We ran PBEsol on Ga3AlAs4 [R3m] and found that its volume is 22.7 Å³/atom. When Mo₂Ni [#225] is calculated with PBE, the volume is 15.9 Å³/atom. When cinnabar-type HgSe [P3221] is calculated with PBE+D4, the volume is 25.9 Å³/atom. When HgSe (F-43m) is measured, the volume is 27.98 Å³/atom (diffraction). When hafnium trisulphide (HfS₃) [#11] is calculated with r²SCAN+rVV10, the volume is 20.3 Å³/atom. We ran LDA on HfZrN2 [P4/mmm] and found that its volume is 11.4 Å³/atom. When Hg₂SnSe₂Te [#156] (P = 1.5 GPa) is calculated with PET-MAD-S 1.6 (machine-learned potential), the volume is 25.6 Å³/atom. We ran SevenNet-0 (machine-learned potential) on scheelite-type rubidium pertechnetate and found that its volume is 20.0 Å³/atom. As measured, it has a volume of 18.70 Å³/atom (diffraction). When AuPbO₂ [#194] is calculated with PET-MAD-S 1.6 (machine-learned potential), the volume is 18.1 Å³/atom.